First-principles data

According to r2SCAN, NaMg3NbAs4 [P-43m] has a magnetic moment of 0.00 μB per atom.

According to r2SCAN, a (11-23) slab of Al3 Mg3 N5 [R3m] (remark: may be polar) has a surface energy σ of 2.04 J/m^2.

At the derived from displacements and Berry phases for the dielectric response (r²SCAN) level, Na1 O3 Ru1 [Pnma] shows a mean polar phonon frequency of 151 cm⁻¹.

At the r²SCAN+rVV10 level, As4 Ge1 Sr2 [I-42d] shows an enthalpy of formation of -0.76 eV per atom.

At the r2SCAN level, B2 Be1 Ge1 N4 [I-42m] shows a magnetic moment of 0.00 μB per atom.

According to rev-vdW-DF2, niobium disulfide (NbS<sub>2</sub>) [C2/m] has a calculated density of 4.56 g cm⁻³, a formation energy with respect to competing phases of 31 meV atom⁻¹ and a DOS(E<sub>F</sub>) of 0.39 per eV per atom. Experiment gives NbS2 (phase not stated) a density of 4.4 g/cm³.

According to r2SCAN, As2 Cd1 Mg1 P2 Si2 [P1] has an electronic dielectric permittivity ε<sub>el</sub> (r2SCAN meta-GGA) of 9.28.

According to r²SCAN, at 300 K with vibrations, C15 HfCo<sub>2</sub> [Fd-3m] has a r2SCAN volume at 300 K including vibrational effects of 13.75 Å³ per atom. Experimentally, it has a volume of 13.68 Å³/atom (diffraction).

At the r2SCAN level, a (1 0 1) slab of Ga1 Li1 N3 Nb1 [P2<sub>1</sub>] shows a surface energy σ of 1.06 J/m^2.

According to r²SCAN, with independent particles, Bi1 Hf1 Ir2 Sc1 Te1 [I-4] has an extinction coefficient k of the film at 365 nm of 2.23 and a film refractive index at 365 nm of 3.68.

According to r²SCAN+U, NbWO5 [C2/c] has a calculated density of 6.91 g cm⁻³ and a formation energy with respect to competing phases of 32 meV atom⁻¹.

At the r2SCAN level, MgMnNiAl [F-43m] shows a K<sub>0</sub> of 109 GPa.